DFT results

compound  space group  system  functional  remark  result  measured
WMo2Se6  #8  -  PET-OMat-S+D3(BJ) (machine-learned potential)  -  cell volume per atom 19.8 Å³/atom  -
AgYSe2  #113  -  PET-MAD-S 1.6 (machine-learned potential)  -  c44 27.85 GPa; Hill-averaged Poisson ratio 0.279; longitudinal wave speed cL in a polycrystal 3.950 km s⁻¹; transverse elastic wave velocity in the polycrystal 2.186 km s⁻¹; θD^el 249.5 K  -
RbKLi2Se2  P4mm  +1.5% biaxial strain in the (110) plane  GGA-PBEsol  -  static εr 9.0  -
ZrHf3N4  #47  -  HSE  -  formation energy per atom -1.79 eV atom⁻¹  -
Ir2PdLi3  Cmmm  -  r²SCAN  -  cell volume per atom 12.4 Å³/atom  -
Ta3B2S  #194  -  DFT-LDA  -  formation energy per atom -0.85 eV atom⁻¹  -
Ga2Pt3Ba  #191  -  LAK  doubtful: it includes the strain energy of another functional's geometry  formation energy per atom -0.89 eV atom⁻¹  -
ZnMgS2  #156  +1% [1-100] uniaxial strain  MS1  -  calculated direct band gap 2.971 eV  -
Zn2RbBO3Cl2  #155  at a pressure of 3 GPa  HSE  -  calculated Eg 5.80 eV  Zn2RbBO3Cl2 (R32) at ambient pressure: optical gap 6.26 eV (UV absorption)
Ni2Fe3MnGe2  #69  -  r²SCAN  -  net magnetic moment μ 1.39 μ_B/atom  -
BiLi4Cs2Sb  #25  -  HSEsol+SOC  -  lowest optical phonon frequency at Γ (imaginary shown as negative) 32.77 cm⁻¹  -
Ga2GeTe  #122  (001) in-plane biaxial strain of +3%, no out-of-plane cell relaxation  r²SCAN  -  ⟨dNN⟩ 2.563 Å; shortest Ga nearest-neighbour distance 2.482 Å; longest Ga bond length in the first coordination shell 2.806 Å  -
Zn3Cd2S2Se3  #44  +1.5% biaxial strain parallel to (001)  GGA-PBEsol  -  cell volume per atom 23.4 Å³/atom  -
ZrZn2O4  #55  -  r²SCAN  -  formation energy per atom -2.44 eV atom⁻¹  -
CuIr2Ta  #139  +0.8% biaxial strain parallel to (001)  r²SCAN  without LO-TO splitting  highest-frequency Γ mode without LO–TO splitting 203 cm⁻¹  -
PbGe2S2Se  #36  -  DD-r2SCANH  -  calculated Eg 1.87 eV  -
CaMg2I6  #12  -  rVV10  -  lowest optical phonon frequency at Γ (imaginary shown as negative) 35.30 cm⁻¹  -
GaCuRhTi  #216  +1.2% biaxial strain parallel to (111)  HSE  -  cell volume per atom 14.0 Å³/atom  -
Ga2MgO3Se  #1  -  SevenNet-l3i5 (machine-learned potential)  without LO-TO splitting  highest-frequency Γ mode without LO–TO splitting 593 cm⁻¹  -
ZrHfS3Se  #8  -  HSE06+D3(BJ)  doubtful  electron effective mass m* 0.57 m₀  -
Mg5Cd2O7  #160  -  r²SCAN  -  c13 75.42 GPa; c33 236.1 GPa; c44 27.30 GPa; Hill-averaged Poisson ratio 0.358; longitudinal wave speed cL in a polycrystal 6.285 km s⁻¹; transverse elastic wave velocity in the polycrystal 2.952 km s⁻¹  -
ZnLa2BaS5  #140  -  r²SCAN  -  formation energy per atom -2.20 eV atom⁻¹  -
LaPdSi  P-6m2  -  LAK  -  cell volume per atom 23.4 Å³/atom  -
ZnCsSb  #194  -  GGA-PBEsol  -  hole effective mass (harmonic mean over directions) 0.080 m₀; polycrystalline shear modulus in the Voigt-Reuss-Hill approximation 17.98 GPa; Young's modulus (Voigt–Reuss–Hill average) 44.13 GPa; c11 71.15 GPa; c12 22.84 GPa  -
Fe2Pd3Zn  P4/mmm  -  WC  -  net magnetic moment μ 1.11 μ_B/atom  -
WZn3N4  #121  -  PET-MAD-S 1.6 (machine-learned potential)  -  c44 92.04 GPa; Hill-averaged Poisson ratio 0.306; longitudinal wave speed cL in a polycrystal 5.765 km s⁻¹; transverse elastic wave velocity in the polycrystal 3.045 km s⁻¹; θD^el 441.6 K  -
HfWNbC3  #156  -  HSE  -  calculated Eg 0.00 eV  -
Zn2Ge  #225  -  DFT-LDA  -  average DOS within approximately ±0.4 eV of the Fermi level 0.254 states/eV per atom; highest Γ-point phonon frequency of the simulation cell 223.2 cm⁻¹  -
TiMoWAl  P4mm  -  HSE  doubtful: it includes the strain energy of another functional's geometry  formation energy per atom -0.22 eV atom⁻¹  -
TiZrBSe  #187  -  HISS  -  average DOS within approximately ±0.2 eV of the Fermi level 0.375 states/eV per atom  -
SO2Cl2 (sulphuryl chloride)  #43  -  r2SCAN+D3(BJ)  doubtful  lattice parameter b 14.74 Å; unit-cell edge length c 5.698 Å  -
In2STe2  I41md  -  r2SCAN+D3(BJ)  -  cell volume per atom 39.9 Å³/atom  -